First-principles data

1. gray arsenic (R-3m), uniaxial [11-20] strain of -3%: r²SCAN+D3(BJ) lowest Γ-point phonon frequency excluding acoustic modes (imaginary reported as negative) 187.7 1/cm
2. Rb6Au4BrCl (I4/mmm): r²SCAN+SOC cell volume per atom 33.9 Å³ per atom
3. hydrogen bromide phase III, 1 GPa: HSE06+D3 cell volume per atom 21.3 Å³ per atom [expt.: HBr (Cmc21) at ambient pressure: volume 23.36 Å³/atom (diffraction)]
4. NaSrAlH6 (F-43m), shear strain of +1.5% between the [001] and [110] directions: r²SCANh computed energy gap 3.80 eV
5. FrPtH2 (Cmcm): r²SCAN-L computed energy gap 0.00 eV
6. Sc3CoPd2 (P4/mmm): r²SCAN lowest Γ-point phonon frequency excluding acoustic modes (imaginary reported as negative) 88.43 1/cm
7. CdCo3O4 (R3m): PET-OMat-S (machine-learned potential) (remark: not the ground state) lowest Γ-point phonon frequency excluding acoustic modes (imaginary reported as negative) 39.44 1/cm
8. NbCoCuAl (F-43m): LDA cell volume per atom 12.8 Å³ per atom
9. TiVTaS6 (P3m1): rVV10 electronic density of states near the Fermi level (within about 0.2 eV) 0.442 states/eV per atom, near-EF spin polarization 27.68 %, maximum site-projected spin moment 1.024 Bohr magnetons
10. ordered ScSe0.5Te0.5 (R-3m): LDA cell volume per atom 21.4 Å³ per atom
11. TlLiCu2Br4 (I222): HSEsol transverse wave speed cT in a polycrystalline solid 1.064 km/s, Debye temperature from elastic constants 118.2 K
12. HfNi5 (Cmmm), keeping the HfPd5 lattice: HSE06 magnetic moment per atom 0.64 μB/atom